Within DFT-PBEsol, Sc3S2 (scandium sulfide) (R-3m) is found to have a formation energy of -1.61 eV per atom.
ordered In2Se2.5S0.5 (Pm) was studied in DFT-PBEsol, where its elastic Debye temperature equals 166.6 K.
Ta3N5 (tantalum nitride) (Cmcm) was studied in DFT (r2SCAN), where its lattice constant a equals 3.872 Å, its lattice constant b equals 10.26 Å, its lattice constant c equals 10.30 Å, its density equals 9.950 g/cm³, its mean distance to the nearest neighbour equals 1.994 Å and its mean distance from Ta to its 6 nearest neighbours equals 2.087 Å. As measured, it has a = 3.893, b = 10.264, c = 10.264 Å (diffraction, on the paper's own axes) and a density of 9.85 g/cm³.
Within DFT-PBEsol, LaInAl2N4 (I-4) is found to have a bulk modulus of 122 GPa.